| Compound | Space group | Case | Method | Remark | Result | expt. |
|---|---|---|---|---|---|---|
| C10H16N2O8Pd | P1 | at 0.5 GPa | rVV10 | - | cell volume per atom 8 Å^3/atom | C10H16N2O8Pd (P1) at ambient pressure: volume = 8.65 Å³/atom (200 K, diffraction) |
| Al3N2Sb | Immm | - | HSE06 | doubtful: it includes the strain energy of another functional's geometry | formation energy per atom -0.2 eV/atom | - |
| Ti<sub>3</sub>W<sub>2</sub> | R-3m, #166 | - | r2SCAN | - | formation energy per atom 0.0 eV/atom | - |
| CuAlO2 | Pna21 | - | MACE-MPA-0 (machine-learned potential) | - | formation energy per atom -2.0 eV/atom | - |
| HgO<sub>6</sub>V<sub>2</sub> | Amm2, #38 | - | LDA | doubtful: it includes the strain energy of another functional's geometry | formation energy per atom -2.0 eV/atom | - |
| NbSnPtTe6 | R3 | - | r2SCAN+rVV10 | - | lattice parameter a 7.198 Å; length of lattice vector c 17.58 Å; D<sub>calc</sub> 7.403 g/cm^3; mean nearest-neighbour distance 2.746 Å; smallest first-neighbour distance of niobium 2.765 Å; distance from niobium to the furthest atom in its first coordination sphere 2.806 Å | - |
| As<sub>2</sub>F<sub>2</sub>FeO<sub>8</sub>V | P-1, #2 | - | PET-OMat-S (machine-learned potential) | without LO-TO splitting | highest-frequency Γ mode without LO–TO splitting 891 1/cm | - |
| C2Br3N | P21/c | at 1.5 GPa | HSE06+D3(BJ) | doubtful | reciprocal of the direction-averaged inverse hole effective mass 2.149 m_0 | - |
| Al<sub>4</sub>CuNiRh<sub>2</sub> | Amm2, #38 | at 5 GPa | r2SCAN | - | distance from copper to the furthest atom in its first coordination sphere 3.165 Å; ΔV/V<sub>0</sub> -2.555 % | - |
| GaAsAl4N2P4 | Cm | - | rSCAN | - | calculated bandgap energy 1.0 eV | - |
| L10 RhV | - | - | HSE06 | - | cell volume per atom 13 Å^3/atom | volume = 13.58 Å³/atom (diffraction) |
| Au<sub>2</sub>Ta | P6/mmm, #191 | - | r2SCAN | - | average DOS within approximately ±0.2 eV of the Fermi level 0.292 states/eV per atom; average electron speed at the Fermi level 6.765 10⁵ m/s; VRH shear modulus G 64.18 GPa; Hill Young's modulus E<sub>H</sub> 174.5 GPa; elastic stiffness constant C<sub>11</sub> 328.9 GPa; elastic stiffness constant C<sub>12</sub> 178.7 GPa | - |
| stannite CdCu<sub>2</sub>SiTe<sub>4</sub> | I-42m, #121 | - | HSE12s | - | calculated bandgap energy 1.4 eV | - |
| Pt<sub>5</sub>Yb | Cm, #8 | +2% (001) biaxial strain, out-of-plane dimension fixed | HSE06 | - | average DOS within approximately ±0.2 eV of the Fermi level 0.823 states/eV per atom | - |
| C<sub>4</sub>H<sub>6</sub>N<sub>2</sub>Te<sub>2</sub>Ge | Pmmn, #59 | at 1 GPa | r2SCAN+D3(BJ) | - | cell volume per atom 15 Å^3/atom | - |
| MnZnF4 | P-1 | - | PBEsol | not the ground state; doubtful: two programs disagree under PBEsol | calculated bandgap energy 0.9 eV | - |
| KScTe<sub>2</sub> | P6<sub>3</sub>/mmc, #194 | - | HSE06 | without LO-TO splitting | highest-frequency Γ mode without LO–TO splitting 256 1/cm | - |
| Fe<sub>2</sub>PdTi<sub>3</sub> | P4/mmm, #123 | - | OFR2 | - | cell volume per atom 13 Å^3/atom | - |
| Ca<sub>2</sub>Sb<sub>2</sub>SeSr<sub>2</sub> | I4/mmm, #139 | at 1 GPa | HSE06 | - | lattice parameter a 5.277 Å; length of lattice vector c 17.09 Å; D<sub>calc</sub> 4.032 g/cm^3; mean nearest-neighbour distance 2.939 Å; mean bond length between the Sb site and its 9 nearest neighbours 3.595 Å | - |
| Fe<sub>4</sub>O<sub>13</sub>P<sub>5</sub> | P-1, #2 | - | vdW-DF2 | not the ground state; doubtful: it includes the strain energy of another functional's geometry | formation energy per atom -1.6 eV/atom | - |
| C5N4 | R3c | - | HSE06+D3 | doubtful | reciprocal of the direction-averaged inverse hole effective mass 3.687 m_0 | - |
| ullmannite-type PdSbSe | - | - | LDA | - | average DOS within approximately ±0.4 eV of the Fermi level 0.421 states/eV per atom | - |
| Cs3RbLi2BiAs | P3m1 | - | MACE-MPA-0 (machine-learned potential) | without LO-TO splitting | highest-frequency Γ mode without LO–TO splitting 244 1/cm | - |
| AuCaIn | Pnma, #62 | at 4 GPa | r2SCAN | - | lattice parameter a 7.201 Å; length of lattice vector b 4.551 Å; length of lattice vector c 8.305 Å; D<sub>calc</sub> 8.586 g/cm^3; mean nearest-neighbour distance 2.856 Å; smallest first-neighbour distance of indium 2.748 Å | AuCaIn (Pnma): a = 7.382, b = 4.594, c = 8.394 Å (diffraction, on the paper's own axes) |